First-principles data

PET-OMat-S (machine-learned potential) run on Mn2Pt3Zn (space group P-3m1) (remark: not the ground state) finished: volume = 15 Å³/atom
r²SCAN run on Hg3SSe2 (space group P3m1), +2% uniaxial strain along [0001] finished: volume = 29 Å³/atom
PET-OMAD-S (machine-learned potential) run on monoclinic ordered HgS0.6Se0.4 (space group Cm), +2.4% [010] uniaxial strain finished: volume = 27 Å³/atom
PBEsol run on orthorhombic Ta3O8 (space group Pmma), -0.75% [010] uniaxial strain finished: volume = 13 Å³/atom; vs expt.: unstrained Ta3O8 (Pmma): volume = 13.02 Å³/atom (diffraction)
rev-vdW-DF2 run on trigonal VWZn (space group P3m1) finished: volume = 14 Å³/atom
r²SCAN+SOC run on L10 VRh finished: volume = 13 Å³/atom; vs expt.: volume = 13.58 Å³/atom (diffraction)
HSE06 run on cubic SrSnS3 (space group Pm-3m) finished: volume = 25 Å³/atom
SCAN run on tetragonal CrRuIr2 (space group P4/mmm) (remark: doubtful) finished: volume = 13 Å³/atom